compound & space group & case & lab value & theory & calculated smallest direct gap [eV] \\
\hline
LuGaPAs & Pmm2 & +1.6% biaxial strain in the (010) plane & - & PBE & 0.721 \\
tausonite (SrTiO$_{3}$) & - & -4.5% biaxial strain in (001), no Poisson relaxation & unstrained SrTiO3 (Pm-3m): smallest direct gap 3.74 eV (photoelectrolysis quantum efficiency) & HSE06 & 3.700 \\
Al$_{4}$Bi$_{2}$AsSb & P$\bar{4}$2m & - & - & PBEsol & 0.300 \\
cubic perovskite YAlO$_{3}$ & - & - & - & PBEsol & 3.373 \\
LiBaLaTeO$_{6}$ & F$\bar{4}$3m & - & - & HSE06@PBE & 5.684 \\
SnGe$_{4}$Te$_{5}$ & I4/mmm & - & - & HSE06 & 0.327 \\
TaNbO$_{5}$ & Pm & - & - & HSE06@PBE & 4.273 \\
CsF & - & 2D form & - & PBEsol & 4.671 \\
orthorhombic NaOH & - & - & - & HSE06@PBE & 4.580 \\
HfSn$_{3}$O$_{8}$ & Cmmm & -1% isotropic strain within the (001) plane & - & PBE & 1.720 \\
β-cristobalite SiO$_{2}$ & I$\bar{4}$2d & 7.5 GPa & SiO2 (P42/mnm) at ambient pressure: optical gap 8.75 eV (single crystal, 290 K, optical absorption threshold) & GW (G0W0@PBE) & 9.479 \\
GeSnO$_{3}$ & Amm2 & - & - & PBEsol & 2.641 \\
Li$_{2}$ZrWO$_{6}$ & R3 & -4.5% biaxial strain in (0001), no Poisson relaxation & - & HSE06@PBE & 5.177 \\
HfZr$_{3}$O$_{8}$ & R$\bar{3}$m & 7.5 GPa & - & rev-vdW-DF2 & 3.850 \\
PbSi$_{5}$N$_{8}$ & R$\bar{3}$m & - & - & PBE0@PBE & 2.974 \\
GeSe$_{2}$ & I$\bar{4}$2d & +3% uniaxial deformation along [001] & unstrained GeSe2 (P21/c): band gap 2.5 eV (crystalline) & HSE06 & 2.545 \\